First-principles data

half-Heusler HfPdSn (F-43m)
functional: DFT (r2SCAN)
lattice parameter a: 6.318 Å
mass density: 10.63 g/cm^3
mean nearest-neighbour distance: 2.736 Å
minimum first-shell distance around Pd: 2.736 Å
maximum distance from Pd to its first-shell neighbors: 2.736 Å
experiment: a = 6.299 Å (diffraction)